PBEsol+SOC gives Fe2Co3Ni (P4mm) a net spin moment of 1.76 Bohr magnetons per atom.
DFT (r2SCAN) predicts that Hf₃SnO₈ (I4̄2m, No. 121) (+2.4% biaxial strain in the (001) plane) has a strain energy per atom of 21.27 meV/atom and an avg. in-plane stress (+ = tension) of 12.24 GPa.
DFT (PBEsol) predicts that Hg₂SnGeP₄ (I4̄, No. 82) has a Hill shear modulus of 34.30 GPa, a VRH Young's modulus of 88.50 GPa, an elastic stiffness c11 of 100.7 GPa, an elastic stiffness c12 of 54.68 GPa, an elastic stiffness c13 of 56.09 GPa and an elastic stiffness c33 of 97.50 GPa.
hybrid DFT (HSE06) predicts that NiRh₃Al₈ (Pm3̄m, No. 221) has a lowest zone-centre optic mode frequency (negative when imaginary) of 126.8 cm^-1.
DFT (r2SCAN) gives TiPtSi (Pnma) (remark: without LO-TO splitting) a highest Γ-point phonon frequency of 450 cm^-1.
r2SCAN+D3(BJ)-ATM predicts that rhombohedral BiAlO₃ (remark: without LO-TO splitting) has a highest Γ-point phonon frequency of 750 cm^-1.
hybrid DFT (HSE06) predicts that NbV₃CN₃ (P3m1, No. 156) has a cell volume per atom of 9.1 A^3/atom.
DFT (r2SCAN) gives ScMn2Si2 (I4/mmm) an electronic DOS in a window of about ±0.2 eV centered on the Fermi energy of 0.539 states/eV per atom, a spin polarisation of the electronic states near the Fermi level of -21.78 % and a largest on-site spin moment of 2.360 μB.
DFT (PBEsol) gives Zn₄S₂SeTe (P4̄m2, No. 115) (remark: doubtful) a harmonic mean of the directional hole effective masses of 0.269 mₑ.
DFT (PBEsol) gives TiNiIn (P-62m) a cell volume per atom of 15.5 A^3/atom.
hybrid DFT (HSE06) gives Lu₂MoO₆ (I4̄2m, No. 121) a formation energy per atom of -2.93 eV atom⁻¹.
BLYP predicts that Co₄PtNi (P6/mmm, No. 191) (at 12 GPa) has an electronic DOS in a window of about ±0.2 eV centered on the Fermi energy of 1.109 states/eV per atom, a spin polarisation of the electronic states near the Fermi level of -78.03 % and a largest on-site spin moment of 1.697 μB.
DFT (PBEsol) gives RuPt₂AuAl₂ (P4̄m2, No. 115) a lowest zone-centre optic mode frequency (negative when imaginary) of 84.02 cm^-1, a phonon-limited in-plane resistivity ρab at 300 K of 23.65 μΩ-cm, a phonon-induced electrical resistivity in the c direction at 300 K of 86.36 μΩ-cm, an e-ph coupling constant of 0.274 and an electron mean free path (EMFP) at 300 K of 6.281 nm.
DFT (PBEsol) predicts that theta-Al2Cu (I4/mcm) has an electrical resistivity at 300 K of 5.1 μΩ-cm. In the lab, Al2Cu (I4/mcm) shows a resistivity of 6.5 μΩ cm (295 K).
AM05 predicts that CuAuSn (I4/mmm) has a cell volume per atom of 17.7 A^3/atom.
DFT (r2SCAN) predicts that SrAgBi (P6₃mc, No. 186) (on the lattice of CaAgBi) has an avg. NN distance rNN of 2.983 Å and an average distance from the Sr site to its 14 nearest neighbors of 3.497 Å.
hybrid DFT (HSE06) gives MgHg₂Se₃ (Cmc2₁, No. 36) a theoretical density of 6.456 g/cc, an avg. NN distance rNN of 2.610 Å, a lattice parameter a of 12.92 Å, a lattice constant b of 7.466 Å, a lattice constant c of 7.063 Å and an average distance d_avg from Se to the 4 nearest atoms of 2.643 Å.
WC predicts that K2Rb2SeTe (R3m) (remark: doubtful: it includes the strain energy of another functional's geometry) has a mixing energy relative to Rb₄SeTe and K₄SeTe in the R3̄m structure of 6.860 meV/atom.
HSEsol predicts that LiZrSe₂ (P3̄m1, No. 164) (+1.5% uniaxial strain along [0001]) has a cell volume per atom of 19.6 A^3/atom.
hybrid DFT (HSE06) gives MnP-type NiSi (+1% biaxial strain in the (100) plane) a theoretical VBM–CBM gap of 0.00 eV. Experiment gives unstrained NiSi (Pnma) a band gap of 0 eV (a metal, no gap).
DFT (PBEsol) predicts that Hf₃ScPd₂Au₆ (I4mm, No. 107) has an aggregate compressional wave velocity VP of 3.953 km/s, a speed of sound (shear waves, polycrystal) of 1.871 km/s and a θD from elastic constants of 241.2 K.
hybrid DFT (HSE06) predicts that ordered Zr₀.₇₅Ti₀.₂₅O₂ (P4̄3m, No. 215) has a theoretical lowest direct band-gap energy E_dir of 5.228 eV.
HISS gives ScHfMo₄ (F4̄3m, No. 216) a cell volume per atom of 17.8 A^3/atom.
hybrid DFT (HSE06) predicts that Mg₃Y₃CuSi₂ (P6̄2m, No. 189) has a theoretical VBM–CBM gap of 0.00 eV.
DFT (r2SCAN) gives TaNbPt2Au8 (C2/m) (on the lattice of TaNbPt2Pd8) an avg. NN distance rNN of 2.747 Å and an average distance from the Au site to its 12 nearest neighbors of 2.793 Å.
r2SCAN+rVV10 predicts that HfNbS2Te2 (P3m1) has a theoretical density of 6.499 g/cc, an avg. NN distance rNN of 2.621 Å, a lattice parameter a of 3.653 Å, a lattice constant c of 13.06 Å and an average distance from the Nb site to its 6 nearest neighbors of 2.665 Å.
MACE-MPA-0 (machine-learned potential) predicts that YOs₂Si₂ (I4/mmm, No. 139) has a frequency of the highest optical mode at Γ in the computed cell of 384.0 cm^-1.
rVV10 predicts that GaSeI (C2/m, No. 12) has a conduction-band effective mass of 0.36 mₑ.
PET-OMat-S (machine-learned potential) gives V₆Mo₃MnCr₂ (Cmmm, No. 65) (-1.2% uniaxial strain along [010]) (remark: without LO-TO splitting) a highest Γ-point phonon frequency of 314 cm^-1.
hybrid DFT (HSE06) predicts that CuAg₂C₃N₃S₃ (Cm, No. 8) has a formation energy per atom of 0.17 eV atom⁻¹.
r2SCAN+D3(BJ) predicts that Al2Ti4O11 (P-1) has a cell volume per atom of 13.4 A^3/atom.
r2SCAN+rVV10 gives CoB (Pnma, No. 62) (+1.6% biaxial strain in the (001) plane) a cell volume per atom of 7.7 A^3/atom. When unstrained CoB (Pnma) is measured, the volume is 7.86 Å³/atom (diffraction).